Relaxed structures from a DFT study of interstitial Mn in RuSi (P213)

They can include metastable forms and reference structures, such as a clean host or a free molecule. Learned potentials proposed many of the starting structures, and made any amorphous part.

A periodic cell (MnRu36Si36, net moment 7 μB), relaxed in DD-RSH-CAM:
73
Lattice="0 -4.7051 -9.4102 -9.4102 0 4.7051 -4.7051 9.4102 0" pbc="T T T"
Ru -5.287 2.899 -7.645
Si -2.77 -2.731 -7.481
Si -5.055 -4.27 -6.699
Si -5.116 0.42 -6.667
Si -5.129 5.102 -6.661
Ru -7.591 -0.573 -6.487
Ru -2.938 -0.53 -6.496
Ru -7.598 4.155 -6.495
Ru -6.456 -2.959 -5.366
Ru -1.777 -2.901 -5.304
Ru -11.183 1.748 -5.316
Ru -6.491 1.788 -5.283
Si -8.998 -1.976 -5.151
Si -4.28 -1.94 -5.112
Si -4.34 2.709 -5.062
Si -8.941 2.759 -5.111
Si -11.254 4.006 -4.749
Si -11.365 -0.418 -4.322
Si -6.624 -0.376 -4.329
Si -1.943 -0.407 -4.318
Si -6.583 4.303 -4.31
Ru -8.769 -4.21 -4.155
Ru -8.838 0.589 -4.169
Ru -4.127 0.561 -4.13
Ru -8.745 5.258 -4.114
Ru -4.171 5.277 -4.127
Mn -11.08 5.379 -3.059
Ru -10.008 -1.728 -2.921
Ru -5.305 -1.71 -2.926
Ru -9.979 2.936 -2.902
Ru -5.261 2.891 -2.9
Ru -5.304 7.632 -2.946
Si -7.774 -2.369 -2.798
Si -7.46 1.923 -2.752
Si -2.749 1.942 -2.77
Si -7.45 6.691 -2.795
Si -12.199 1.946 -2.746
Si -9.873 0.479 -1.968
Si -5.102 0.444 -1.925
Si -5.099 5.115 -1.933
Ru -2.919 -0.56 -1.791
Ru -2.909 4.147 -1.803
Ru -7.677 -0.409 -1.748
Ru -12.456 4.027 -1.656
Ru -7.498 4.083 -1.738
Si -9.421 5.189 -1.645
Ru -1.775 1.785 -0.586
Ru -11.247 6.492 -0.592
Ru -6.486 6.501 -0.587
Ru -11.196 1.783 -0.546
Ru -6.459 1.783 -0.531
Si -9.001 -1.914 -0.393
Si -8.989 2.753 -0.407
Si -4.27 2.767 -0.423
Si -9.014 7.512 -0.408
Si -4.314 7.49 -0.441
Si -6.654 -0.407 0.419
Si -11.377 4.286 0.426
Si -6.58 4.315 0.44
Si -6.614 9.005 0.39
Ru -4.122 5.294 0.533
Ru -8.868 0.598 0.567
Ru -4.098 0.577 0.555
Ru -8.79 5.267 0.592
Ru -9.97 2.934 1.779
Ru -5.24 2.927 1.772
Ru -9.943 7.625 1.766
Si -7.457 1.956 1.894
Si -12.15 6.612 1.865
Si -7.46 6.677 1.937
Ru -12.371 8.794 2.749
Si -9.848 0.404 2.752
Si -9.781 5.098 2.768

A periodic cell (MnRu36Si36, charge -1, net moment 4 μB), relaxed in DD-RSH-CAM with forces of up to 0.12 eV/Å left:
73
Lattice="0 -4.7051 -9.4102 -9.4102 0 4.7051 -4.7051 9.4102 0" pbc="T T T"
Ru -5.288 2.898 -7.636
Si -2.766 -2.73 -7.483
Si -5.052 -4.268 -6.689
Si -5.115 0.416 -6.665
Si -5.137 5.1 -6.661
Ru -7.59 -0.571 -6.499
Ru -2.936 -0.532 -6.499
Ru -7.601 4.15 -6.487
Ru -6.465 -2.955 -5.365
Ru -11.212 1.758 -5.359
Ru -1.773 -2.899 -5.309
Ru -6.493 1.779 -5.284
Si -8.993 -1.972 -5.155
Si -4.284 -1.946 -5.113
Si -4.345 2.702 -5.066
Si -8.962 2.753 -5.1
Si -11.264 3.996 -4.743
Si -11.363 -0.404 -4.337
Si -6.628 -0.383 -4.329
Si -1.943 -0.406 -4.323
Si -6.584 4.303 -4.302
Ru -8.778 -4.214 -4.156
Ru -8.827 0.581 -4.17
Ru -4.128 0.553 -4.133
Ru -8.74 5.262 -4.115
Ru -4.176 5.276 -4.122
Mn -11.067 5.373 -3.05
Ru -5.306 7.636 -2.952
Ru -10.009 -1.725 -2.934
Ru -5.305 -1.71 -2.918
Ru -5.264 2.876 -2.909
Ru -9.996 2.957 -2.867
Si -7.773 -2.375 -2.798
Si -2.75 1.936 -2.774
Si -12.194 1.954 -2.756
Si -7.444 6.688 -2.793
Si -7.472 1.926 -2.743
Si -9.871 0.488 -1.976
Si -5.102 0.441 -1.928
Si -5.102 5.108 -1.927
Ru -2.918 -0.554 -1.794
Ru -2.917 4.124 -1.808
Ru -7.681 -0.418 -1.738
Ru -12.468 4.03 -1.653
Ru -7.451 4.092 -1.724
Si -9.391 5.185 -1.647
Ru -1.77 1.784 -0.585
Ru -11.241 6.484 -0.585
Ru -6.476 6.527 -0.582
Ru -11.203 1.782 -0.545
Ru -6.455 1.774 -0.533
Si -8.999 -1.915 -0.393
Si -8.992 2.764 -0.42
Si -4.271 2.76 -0.423
Si -9.007 7.514 -0.406
Si -4.304 7.492 -0.439
Si -6.659 -0.409 0.422
Si -11.382 4.284 0.427
Si -6.607 9.003 0.388
Si -6.571 4.331 0.45
Ru -4.126 5.293 0.537
Ru -8.872 0.606 0.563
Ru -4.09 0.575 0.559
Ru -8.793 5.272 0.596
Ru -9.969 2.933 1.777
Ru -5.239 2.92 1.771
Ru -9.942 7.632 1.762
Si -7.458 1.955 1.892
Si -12.155 6.618 1.853
Si -7.461 6.679 1.938
Si -9.848 0.408 2.747
Ru -12.374 8.806 2.744
Si -9.781 5.097 2.779

A periodic cell (MnRu36Si36, charge +4, net moment 3 μB), relaxed in DD-RSH-CAM with forces of up to 0.17 eV/Å left:
73
Lattice="0 -4.7051 -9.4102 -9.4102 0 4.7051 -4.7051 9.4102 0" pbc="T T T"
Ru -5.244 2.942 -7.662
Si -2.817 -2.765 -7.478
Si -5.064 -4.347 -6.703
Si -5.102 0.435 -6.711
Si -5.147 5.116 -6.685
Ru -7.59 -0.577 -6.45
Ru -2.928 -0.556 -6.489
Ru -7.59 4.161 -6.522
Ru -6.368 -3.042 -5.385
Ru -1.784 -2.906 -5.291
Ru -11.169 1.782 -5.26
Ru -6.438 1.9 -5.348
Si -4.267 -1.967 -5.129
Si -8.986 2.821 -5.122
Si -4.26 2.795 -5.103
Si -11.386 -0.389 -4.281
Si -1.913 -0.431 -4.306
Si -6.301 -0.056 -4.314
Si -11.323 4.269 -4.324
Si -6.614 4.31 -4.302
Ru -8.83 -4.1 -4.186
Ru -4.085 0.572 -4.156
Ru -8.797 0.644 -4.136
Ru -8.803 5.251 -4.137
Ru -4.135 5.271 -4.145
Mn -7.752 -1.644 -4.004
Ru -10.05 -1.779 -2.952
Ru -5.298 -1.829 -2.912
Ru -9.979 2.927 -2.909
Ru -5.265 2.907 -2.915
Ru -5.277 7.593 -2.914
Si -12.159 1.914 -2.779
Si -2.794 1.954 -2.786
Si -7.475 6.627 -2.766
Si -7.477 1.97 -2.74
Si -12.177 6.331 -2.389
Si -9.824 0.408 -1.944
Si -5.109 0.386 -1.918
Si -9.765 5.107 -1.923
Si -5.11 5.112 -1.948
Ru -2.933 -0.597 -1.81
Ru -12.311 4.097 -1.787
Ru -7.592 4.137 -1.776
Ru -2.906 4.144 -1.792
Ru -7.63 -0.611 -1.703
Ru -1.906 1.718 -0.61
Ru -11.183 1.776 -0.578
Ru -6.506 1.759 -0.569
Ru -6.487 6.484 -0.568
Si -9.026 -1.927 -0.377
Si -8.984 2.754 -0.439
Si -4.314 2.759 -0.442
Ru -11.116 6.431 -0.448
Si -8.952 7.451 -0.398
Si -4.285 7.478 -0.443
Si -11.365 4.255 0.435
Si -6.616 4.283 0.412
Si -6.662 8.953 0.389
Si -6.631 -0.426 0.463
Ru -4.155 0.538 0.539
Ru -4.134 5.285 0.538
Ru -8.848 0.57 0.578
Ru -8.798 5.247 0.594
Ru -9.98 2.9 1.743
Ru -5.251 2.916 1.75
Ru -9.944 7.591 1.804
Si -7.435 1.917 1.919
Si -7.447 6.667 1.894
Si -12.163 6.62 1.96
Si -9.839 0.361 2.754
Si -9.804 5.145 2.751
Ru -12.32 8.811 2.896
Si -9.377 2.783 3.98

A periodic cell (MnRu36Si36, charge +4, net moment 1 μB), relaxed in DD-RSH-CAM with forces of up to 0.15 eV/Å left:
73
Lattice="0 -4.7051 -9.4102 -9.4102 0 4.7051 -4.7051 9.4102 0" pbc="T T T"
Ru -5.241 2.944 -7.676
Si -2.818 -2.776 -7.478
Si -5.069 -4.347 -6.706
Si -5.112 0.433 -6.707
Si -5.151 5.11 -6.678
Ru -7.551 -0.59 -6.453
Ru -2.928 -0.568 -6.492
Ru -7.596 4.167 -6.53
Ru -6.37 -3.036 -5.387
Ru -1.781 -2.912 -5.287
Ru -11.168 1.786 -5.258
Ru -6.413 1.944 -5.342
Si -4.263 -1.974 -5.129
Si -8.97 2.819 -5.118
Si -4.247 2.8 -5.086
Si -6.311 -0.048 -4.35
Si -11.374 -0.389 -4.275
Si -1.914 -0.431 -4.309
Si -11.322 4.273 -4.321
Si -6.608 4.303 -4.299
Ru -8.828 -4.09 -4.187
Ru -4.09 0.568 -4.154
Ru -8.825 0.645 -4.131
Ru -8.801 5.252 -4.135
Ru -4.138 5.27 -4.139
Mn -7.765 -1.636 -4.002
Ru -10.051 -1.807 -2.949
Ru -5.308 -1.821 -2.921
Ru -9.973 2.933 -2.91
Ru -5.257 2.911 -2.888
Ru -5.278 7.598 -2.916
Si -12.162 1.92 -2.782
Si -2.803 1.953 -2.782
Si -7.473 6.622 -2.765
Si -7.475 1.968 -2.748
Si -12.205 6.339 -2.383
Si -9.824 0.403 -1.945
Si -5.118 0.386 -1.921
Si -9.766 5.112 -1.919
Si -5.11 5.113 -1.943
Ru -2.934 -0.605 -1.812
Ru -12.313 4.103 -1.783
Ru -7.6 4.133 -1.769
Ru -2.901 4.149 -1.784
Ru -7.63 -0.601 -1.709
Ru -1.9 1.711 -0.611
Ru -11.192 1.767 -0.596
Ru -6.508 1.765 -0.563
Ru -6.483 6.482 -0.568
Si -9.024 -1.925 -0.376
Si -8.995 2.749 -0.44
Si -4.309 2.757 -0.448
Ru -11.123 6.442 -0.449
Si -8.953 7.447 -0.403
Si -4.284 7.477 -0.447
Si -11.364 4.265 0.436
Si -6.616 4.278 0.421
Si -6.661 8.95 0.384
Si -6.632 -0.427 0.462
Ru -4.157 0.531 0.532
Ru -4.13 5.284 0.543
Ru -8.845 0.565 0.578
Ru -8.796 5.253 0.594
Ru -10.014 2.89 1.737
Ru -5.237 2.901 1.75
Ru -9.944 7.59 1.808
Si -7.439 1.923 1.913
Si -7.436 6.659 1.903
Si -12.165 6.617 1.964
Si -9.838 0.362 2.751
Si -9.789 5.138 2.758
Ru -12.318 8.812 2.902
Si -9.37 2.795 3.954

A periodic cell (MnRu36Si36, charge +3, net moment 2 μB), relaxed in DD-RSH-CAM with forces of up to 0.20 eV/Å left:
73
Lattice="0 -4.7051 -9.4102 -9.4102 0 4.7051 -4.7051 9.4102 0" pbc="T T T"
Ru -5.281 2.909 -7.644
Si -2.779 -2.756 -7.474
Si -5.061 -4.271 -6.696
Si -5.112 0.426 -6.665
Si -5.139 5.1 -6.655
Ru -7.583 -0.576 -6.481
Ru -2.918 -0.547 -6.504
Ru -7.594 4.161 -6.49
Ru -6.458 -2.958 -5.361
Ru -1.768 -2.894 -5.299
Ru -11.191 1.735 -5.317
Ru -6.49 1.793 -5.281
Si -9.002 -1.942 -5.162
Si -4.277 -1.924 -5.13
Si -4.335 2.719 -5.082
Si -8.949 2.755 -5.135
Si -11.305 3.975 -4.704
Si -11.365 -0.42 -4.321
Si -6.618 -0.372 -4.321
Si -1.933 -0.41 -4.315
Si -6.583 4.295 -4.305
Ru -8.792 -4.152 -4.158
Ru -8.84 0.589 -4.166
Ru -4.119 0.564 -4.145
Ru -8.746 5.284 -4.114
Ru -4.163 5.272 -4.131
Mn -11.046 5.408 -3.07
Ru -10.022 -1.761 -2.933
Ru -5.295 -1.711 -2.934
Ru -5.251 2.89 -2.905
Ru -9.973 2.953 -2.921
Ru -5.294 7.628 -2.932
Si -7.785 -2.378 -2.766
Si -12.192 1.937 -2.754
Si -7.456 1.922 -2.763
Si -2.747 1.936 -2.777
Si -7.443 6.686 -2.785
Si -9.866 0.47 -1.973
Si -5.101 0.454 -1.934
Si -5.102 5.115 -1.936
Ru -2.924 -0.553 -1.796
Ru -2.909 4.132 -1.805
Ru -7.667 -0.41 -1.746
Ru -12.441 4.037 -1.677
Ru -7.498 4.083 -1.747
Si -9.431 5.162 -1.614
Ru -11.192 1.779 -0.567
Ru -1.767 1.79 -0.578
Ru -11.243 6.491 -0.614
Ru -6.496 6.498 -0.581
Ru -6.466 1.788 -0.532
Si -9.001 -1.901 -0.385
Si -8.977 2.745 -0.41
Si -4.272 2.767 -0.427
Si -9.007 7.507 -0.399
Si -4.334 7.481 -0.449
Si -6.644 -0.411 0.43
Si -11.366 4.287 0.422
Si -6.583 4.304 0.447
Si -6.628 8.996 0.394
Ru -4.123 5.288 0.538
Ru -8.863 0.591 0.562
Ru -4.107 0.574 0.553
Ru -8.78 5.259 0.606
Ru -9.97 2.93 1.772
Ru -5.237 2.924 1.777
Ru -9.956 7.63 1.782
Si -7.466 1.958 1.895
Si -12.156 6.613 1.872
Si -7.46 6.677 1.941
Si -9.864 0.417 2.739
Si -9.782 5.098 2.763
Ru -12.38 8.81 2.782

A periodic cell (MnRu36Si36, charge +1), relaxed in DD-RSH-CAM:
73
Lattice="0 -4.7051 -9.4102 -9.4102 0 4.7051 -4.7051 9.4102 0" pbc="T T T"
Ru -5.284 2.916 -7.636
Si -2.776 -2.745 -7.48
Si -5.083 -4.283 -6.679
Si -5.1 0.426 -6.664
Si -5.128 5.102 -6.668
Ru -7.59 -0.572 -6.504
Ru -2.912 -0.547 -6.503
Ru -7.607 4.158 -6.482
Ru -6.469 -2.932 -5.347
Ru -1.766 -2.903 -5.304
Ru -11.186 1.762 -5.297
Ru -6.485 1.783 -5.28
Si -9.006 -1.938 -5.159
Si -4.277 -1.923 -5.127
Si -4.316 2.736 -5.097
Si -8.959 2.758 -5.117
Si -11.381 4.022 -4.574
Si -11.358 -0.412 -4.322
Si -6.625 -0.391 -4.324
Si -1.939 -0.407 -4.314
Si -6.587 4.303 -4.308
Ru -8.854 -4.16 -4.214
Ru -8.831 0.569 -4.162
Ru -4.122 0.57 -4.142
Ru -8.76 5.286 -4.13
Ru -4.155 5.278 -4.133
Mn -11.026 5.438 -3.097
Ru -10.002 -1.774 -2.939
Ru -5.281 -1.726 -2.931
Ru -9.922 2.899 -2.904
Ru -5.261 2.897 -2.914
Ru -5.293 7.628 -2.935
Si -12.171 1.941 -2.756
Si -7.458 1.935 -2.763
Si -2.755 1.958 -2.788
Si -7.452 6.677 -2.775
Si -7.75 -2.504 -2.729
Si -9.847 0.457 -1.971
Si -5.096 0.448 -1.94
Si -5.101 5.114 -1.941
Ru -2.921 -0.556 -1.795
Ru -7.658 -0.474 -1.765
Ru -2.909 4.148 -1.802
Ru -12.39 4.086 -1.726
Ru -7.521 4.111 -1.747
Si -9.552 5.08 -1.672
Ru -11.193 1.782 -0.564
Ru -6.467 1.776 -0.551
Ru -1.784 1.802 -0.594
Ru -6.486 6.499 -0.576
Ru -11.212 6.54 -0.549
Si -8.997 -1.913 -0.379
Si -8.985 2.739 -0.423
Si -4.277 2.766 -0.425
Si -8.993 7.504 -0.401
Si -4.331 7.486 -0.439
Si -6.644 -0.411 0.413
Si -11.373 4.303 0.419
Si -6.597 4.315 0.434
Si -6.619 9.016 0.387
Ru -4.119 5.294 0.547
Ru -8.854 0.583 0.565
Ru -4.107 0.574 0.558
Ru -8.813 5.28 0.587
Ru -9.97 2.936 1.766
Ru -5.243 2.927 1.77
Ru -9.947 7.627 1.779
Si -7.455 1.956 1.888
Si -12.145 6.626 1.882
Si -7.457 6.677 1.941
Si -9.835 0.411 2.751
Si -9.79 5.105 2.765
Ru -12.347 8.807 2.813

A periodic cell (MnRu36Si36, charge +1, net moment 4 μB), relaxed in DD-RSH-CAM with forces of up to 0.16 eV/Å left:
73
Lattice="0 -4.7051 -9.4102 -9.4102 0 4.7051 -4.7051 9.4102 0" pbc="T T T"
Ru -5.286 2.908 -7.642
Si -2.779 -2.734 -7.475
Si -5.075 -4.287 -6.692
Si -5.11 0.423 -6.667
Si -5.132 5.1 -6.654
Ru -7.594 -0.576 -6.494
Ru -2.93 -0.526 -6.5
Ru -7.604 4.158 -6.483
Ru -6.453 -2.942 -5.374
Ru -1.772 -2.899 -5.306
Ru -11.18 1.739 -5.307
Ru -6.488 1.786 -5.286
Si -8.994 -1.964 -5.144
Si -4.281 -1.922 -5.12
Si -4.328 2.727 -5.084
Si -8.957 2.764 -5.112
Si -11.388 3.965 -4.672
Si -11.373 -0.416 -4.322
Si -6.628 -0.383 -4.331
Si -1.943 -0.402 -4.317
Si -6.579 4.309 -4.306
Ru -8.795 -4.194 -4.158
Ru -8.835 0.584 -4.16
Ru -4.12 0.574 -4.139
Ru -8.742 5.291 -4.122
Ru -4.152 5.283 -4.138
Mn -11.013 5.449 -3.115
Ru -10.018 -1.732 -2.924
Ru -5.297 -1.693 -2.925
Ru -9.969 2.937 -2.912
Ru -5.252 2.898 -2.912
Ru -5.305 7.629 -2.935
Si -7.449 1.928 -2.767
Si -2.745 1.945 -2.774
Si -7.457 6.691 -2.778
Si -7.812 -2.427 -2.735
Si -12.195 1.939 -2.75
Si -9.866 0.472 -1.965
Si -5.088 0.461 -1.93
Si -5.096 5.121 -1.94
Ru -2.917 -0.548 -1.791
Ru -7.665 -0.442 -1.75
Ru -2.905 4.146 -1.806
Ru -12.427 4.051 -1.694
Ru -7.493 4.093 -1.745
Si -9.478 5.075 -1.613
Ru -11.189 1.792 -0.554
Ru -1.77 1.789 -0.582
Ru -11.212 6.501 -0.592
Ru -6.496 6.504 -0.58
Ru -6.463 1.782 -0.542
Si -4.334 7.484 -0.454
Si -9.01 -1.902 -0.374
Si -8.97 2.733 -0.408
Si -4.271 2.769 -0.424
Si -8.998 7.505 -0.411
Si -6.636 -0.407 0.42
Si -11.372 4.279 0.42
Si -6.585 4.317 0.441
Si -6.618 9.012 0.394
Ru -4.129 5.296 0.531
Ru -8.865 0.583 0.559
Ru -4.102 0.578 0.557
Ru -8.803 5.266 0.602
Ru -9.96 2.926 1.779
Ru -5.241 2.928 1.765
Ru -9.93 7.615 1.765
Si -7.454 1.954 1.885
Si -12.142 6.611 1.872
Si -7.458 6.682 1.938
Ru -12.363 8.791 2.749
Si -9.843 0.408 2.751
Si -9.788 5.091 2.768

A periodic cell (MnRu36Si36, charge +1, net moment 4 μB), relaxed in DD-RSH-CAM with forces of up to 0.14 eV/Å left:
73
Lattice="0 -4.7051 -9.4102 -9.4102 0 4.7051 -4.7051 9.4102 0" pbc="T T T"
Ru -5.286 2.905 -7.649
Si -2.779 -2.747 -7.475
Si -5.052 -4.274 -6.697
Si -5.107 0.419 -6.665
Si -5.133 5.097 -6.653
Ru -7.582 -0.579 -6.482
Ru -2.917 -0.542 -6.502
Ru -7.591 4.157 -6.486
Ru -6.448 -2.965 -5.361
Ru -1.771 -2.892 -5.301
Ru -11.187 1.743 -5.318
Ru -6.49 1.788 -5.284
Si -9.001 -1.957 -5.166
Si -4.279 -1.93 -5.118
Si -4.339 2.708 -5.065
Si -8.941 2.752 -5.115
Si -11.256 3.997 -4.735
Si -11.364 -0.418 -4.324
Si -6.619 -0.374 -4.329
Si -1.937 -0.408 -4.317
Si -6.584 4.307 -4.303
Ru -8.795 -4.161 -4.164
Ru -8.839 0.581 -4.168
Ru -4.122 0.557 -4.14
Ru -8.752 5.281 -4.119
Ru -4.169 5.277 -4.124
Mn -11.077 5.38 -3.055
Ru -10.017 -1.765 -2.935
Ru -5.302 -1.717 -2.934
Ru -9.972 2.937 -2.907
Ru -5.257 2.888 -2.904
Ru -5.299 7.633 -2.937
Si -7.771 -2.365 -2.788
Si -12.194 1.949 -2.752
Si -7.457 1.925 -2.759
Si -2.75 1.942 -2.777
Si -7.446 6.694 -2.79
Si -9.867 0.47 -1.97
Si -5.104 0.445 -1.932
Si -5.1 5.112 -1.935
Ru -2.927 -0.555 -1.79
Ru -2.909 4.136 -1.802
Ru -7.673 -0.409 -1.748
Ru -12.454 4.025 -1.66
Ru -7.499 4.087 -1.749
Si -9.426 5.186 -1.63
Ru -11.196 1.778 -0.555
Ru -1.773 1.791 -0.578
Ru -11.262 6.498 -0.611
Ru -6.488 6.497 -0.586
Ru -6.46 1.786 -0.531
Si -9.001 -1.909 -0.387
Si -8.988 2.753 -0.41
Si -4.273 2.764 -0.422
Si -9.021 7.505 -0.395
Si -4.323 7.481 -0.441
Si -6.65 -0.405 0.421
Si -11.372 4.293 0.42
Si -6.579 4.309 0.438
Si -6.626 9 0.392
Ru -4.118 5.29 0.537
Ru -8.864 0.598 0.566
Ru -4.105 0.571 0.555
Ru -8.776 5.258 0.596
Ru -9.972 2.934 1.774
Ru -5.235 2.924 1.775
Ru -9.957 7.632 1.783
Si -7.456 1.96 1.892
Si -12.153 6.62 1.865
Si -7.459 6.679 1.935
Si -9.858 0.414 2.741
Si -9.778 5.097 2.764
Ru -12.383 8.81 2.779

A periodic cell (MnRu36Si36, charge -1, net moment 2 μB), relaxed in DD-RSH-CAM with forces of up to 0.12 eV/Å left:
73
Lattice="0 -4.7051 -9.4102 -9.4102 0 4.7051 -4.7051 9.4102 0" pbc="T T T"
Ru -5.293 2.899 -7.639
Si -2.763 -2.727 -7.483
Si -5.047 -4.266 -6.694
Si -5.121 0.418 -6.668
Si -5.137 5.102 -6.66
Ru -7.585 -0.588 -6.48
Ru -2.937 -0.526 -6.503
Ru -7.591 4.157 -6.475
Ru -6.456 -2.965 -5.356
Ru -1.771 -2.892 -5.307
Ru -11.204 1.751 -5.347
Ru -6.495 1.783 -5.285
Si -8.996 -1.982 -5.149
Si -4.284 -1.931 -5.125
Si -4.347 2.701 -5.061
Si -8.957 2.756 -5.1
Si -11.26 4.001 -4.749
Si -11.364 -0.411 -4.331
Si -6.626 -0.381 -4.326
Si -1.942 -0.406 -4.325
Si -6.586 4.313 -4.293
Ru -8.83 0.587 -4.162
Ru -8.773 -4.214 -4.146
Ru -4.13 0.55 -4.134
Ru -8.756 5.29 -4.126
Ru -4.173 5.277 -4.12
Mn -11.074 5.346 -3.037
Ru -5.301 7.639 -2.955
Ru -10.004 -1.724 -2.928
Ru -5.307 -1.725 -2.928
Ru -9.999 2.947 -2.88
Ru -5.26 2.875 -2.904
Si -7.77 -2.393 -2.795
Si -2.752 1.937 -2.772
Si -12.199 1.954 -2.76
Si -7.436 6.693 -2.8
Si -7.468 1.924 -2.74
Si -9.867 0.484 -1.973
Si -5.104 0.439 -1.929
Si -5.103 5.107 -1.926
Ru -2.929 -0.561 -1.793
Ru -2.912 4.132 -1.804
Ru -7.663 -0.42 -1.745
Ru -7.456 4.086 -1.736
Ru -12.472 4.021 -1.646
Si -9.381 5.22 -1.647
Ru -1.774 1.786 -0.586
Ru -11.262 6.492 -0.611
Ru -6.477 6.526 -0.587
Ru -11.206 1.781 -0.546
Ru -6.457 1.774 -0.53
Si -8.999 -1.915 -0.402
Si -8.998 2.771 -0.424
Si -4.27 2.761 -0.426
Si -9.013 7.507 -0.392
Si -4.307 7.495 -0.438
Si -6.658 -0.41 0.427
Si -11.372 4.29 0.422
Si -6.572 4.326 0.444
Si -6.611 9.004 0.386
Ru -4.132 5.293 0.534
Ru -8.873 0.605 0.555
Ru -4.093 0.577 0.562
Ru -8.778 5.255 0.596
Ru -9.974 2.929 1.776
Ru -5.239 2.922 1.772
Ru -9.942 7.636 1.771
Si -7.457 1.953 1.892
Si -12.146 6.62 1.853
Si -7.47 6.68 1.937
Si -9.852 0.409 2.746
Ru -12.382 8.805 2.744
Si -9.772 5.096 2.776

A periodic cell (MnRu36Si36, net moment 1 μB), relaxed in DD-RSH-CAM:
73
Lattice="0 -4.7051 -9.4102 -9.4102 0 4.7051 -4.7051 9.4102 0" pbc="T T T"
Ru -5.287 2.903 -7.638
Si -2.763 -2.727 -7.483
Si -5.051 -4.266 -6.695
Si -5.123 0.426 -6.672
Si -5.139 5.103 -6.661
Ru -7.589 -0.584 -6.479
Ru -2.936 -0.525 -6.508
Ru -7.592 4.155 -6.477
Ru -6.466 -2.962 -5.361
Ru -1.774 -2.892 -5.309
Ru -11.205 1.742 -5.346
Ru -6.491 1.782 -5.285
Si -8.995 -1.972 -5.146
Si -4.287 -1.922 -5.129
Si -4.344 2.705 -5.067
Si -8.959 2.754 -5.122
Si -11.264 3.991 -4.749
Si -11.368 -0.415 -4.325
Si -6.624 -0.383 -4.319
Si -1.944 -0.408 -4.323
Si -6.587 4.307 -4.293
Ru -8.828 0.597 -4.164
Ru -8.763 -4.206 -4.144
Ru -4.128 0.552 -4.136
Ru -8.751 5.288 -4.123
Ru -4.179 5.274 -4.125
Mn -11.059 5.35 -3.051
Ru -5.302 7.637 -2.956
Ru -9.999 -1.72 -2.924
Ru -5.297 -1.728 -2.926
Ru -10.007 2.948 -2.897
Ru -5.261 2.88 -2.905
Si -7.768 -2.403 -2.775
Si -2.752 1.934 -2.769
Si -12.202 1.952 -2.758
Si -7.437 6.687 -2.794
Si -7.46 1.917 -2.742
Si -9.859 0.49 -1.974
Si -5.101 0.439 -1.93
Si -5.108 5.111 -1.929
Ru -2.924 -0.556 -1.795
Ru -2.915 4.133 -1.806
Ru -7.651 -0.417 -1.746
Ru -7.458 4.078 -1.725
Ru -12.463 4.031 -1.647
Si -9.39 5.2 -1.638
Ru -11.204 1.782 -0.55
Ru -1.772 1.788 -0.583
Ru -11.255 6.486 -0.602
Ru -6.484 6.526 -0.585
Ru -6.455 1.773 -0.531
Si -9 -1.908 -0.405
Si -8.992 2.767 -0.422
Si -4.272 2.766 -0.425
Si -9.013 7.51 -0.402
Si -4.315 7.493 -0.445
Si -6.66 -0.415 0.432
Si -11.375 4.288 0.434
Si -6.613 9 0.386
Si -6.575 4.332 0.453
Ru -4.134 5.291 0.531
Ru -8.872 0.601 0.554
Ru -4.093 0.58 0.563
Ru -8.785 5.26 0.603
Ru -9.972 2.928 1.775
Ru -5.243 2.926 1.776
Ru -9.944 7.635 1.771
Si -7.462 1.953 1.891
Si -12.153 6.614 1.855
Si -7.463 6.678 1.935
Si -9.855 0.411 2.743
Ru -12.384 8.802 2.748
Si -9.775 5.099 2.774

A periodic cell (MnRu36Si36, net moment 3 μB), relaxed in DD-RSH-CAM with forces of up to 0.11 eV/Å left:
73
Lattice="0 -4.7051 -9.4102 -9.4102 0 4.7051 -4.7051 9.4102 0" pbc="T T T"
Ru -5.292 2.902 -7.649
Si -2.772 -2.736 -7.478
Si -5.053 -4.277 -6.7
Si -5.115 0.418 -6.667
Si -5.133 5.101 -6.658
Ru -7.584 -0.589 -6.475
Ru -2.931 -0.528 -6.502
Ru -7.586 4.161 -6.48
Ru -6.441 -2.964 -5.358
Ru -1.773 -2.891 -5.303
Ru -11.186 1.747 -5.316
Ru -6.491 1.785 -5.289
Si -9.001 -1.972 -5.151
Si -4.277 -1.929 -5.118
Si -4.343 2.708 -5.063
Si -8.947 2.757 -5.118
Si -11.28 4 -4.739
Si -11.368 -0.416 -4.323
Si -6.621 -0.376 -4.324
Si -1.94 -0.405 -4.32
Si -6.584 4.311 -4.301
Ru -8.78 -4.197 -4.15
Ru -8.839 0.587 -4.17
Ru -4.124 0.559 -4.132
Ru -8.756 5.283 -4.118
Ru -4.169 5.277 -4.124
Mn -11.074 5.379 -3.055
Ru -10.013 -1.735 -2.926
Ru -5.301 -1.718 -2.93
Ru -9.974 2.938 -2.906
Ru -5.26 2.887 -2.902
Ru -5.303 7.634 -2.944
Si -7.781 -2.377 -2.784
Si -12.197 1.947 -2.753
Si -7.461 1.924 -2.755
Si -2.749 1.944 -2.774
Si -7.446 6.694 -2.795
Si -9.869 0.479 -1.971
Si -5.103 0.445 -1.928
Si -5.098 5.113 -1.933
Ru -2.926 -0.561 -1.788
Ru -7.669 -0.407 -1.75
Ru -7.498 4.089 -1.75
Ru -2.906 4.144 -1.802
Ru -12.46 4.023 -1.66
Si -9.425 5.189 -1.627
Ru -1.773 1.785 -0.586
Ru -11.264 6.495 -0.612
Ru -6.488 6.501 -0.588
Ru -11.195 1.783 -0.55
Ru -6.46 1.787 -0.531
Si -9.001 -1.912 -0.393
Si -8.986 2.756 -0.408
Si -4.269 2.765 -0.425
Si -9.014 7.502 -0.396
Si -4.318 7.487 -0.444
Si -6.653 -0.408 0.422
Si -11.373 4.29 0.419
Si -6.574 4.31 0.437
Si -6.618 9.006 0.39
Ru -4.127 5.292 0.534
Ru -8.867 0.598 0.562
Ru -4.101 0.577 0.556
Ru -8.769 5.25 0.597
Ru -9.971 2.934 1.776
Ru -5.237 2.921 1.773
Ru -9.944 7.626 1.772
Si -7.453 1.951 1.896
Si -12.145 6.616 1.859
Si -7.464 6.681 1.937
Si -9.851 0.407 2.747
Si -9.773 5.097 2.769
Ru -12.378 8.8 2.751
